Simulation summary

Ti2Ta18Hg3Cd (P4mm) was studied in r2SCAN, where its volume per atom equals 18.4 Å3/atom.
Within r2SCAN, SmYGe2 (Cmcm) is found to have a volume per atom of 23.5 Å3/atom.
Within r2SCAN, Na2La2Ag(BO3)3 (Ima2) is found to have a volume per atom of 12.7 Å3/atom.
K5AgO2S (P4/mmm) was studied in r2SCAN+rVV10, where its volume per atom equals 27.0 Å3/atom.
Within r2SCAN, L21 Ni2TaAl is found to have a volume per atom of 13.1 Å3/atom.
In experiments on HgSe (F-43m), the volume is 28.07 Å³/atom (diffraction). Within r2SCAN+rVV10, zinc-blende HgSe (F-43m) is found to have a volume per atom of 29.0 Å3/atom.
KZr2CO2 (P-3m1) was studied in r2SCAN, where its volume per atom equals 13.9 Å3/atom.
Ag8Al6RhHfF32 (P-1) was studied in r2SCAN, where its volume per atom equals 12.6 Å3/atom.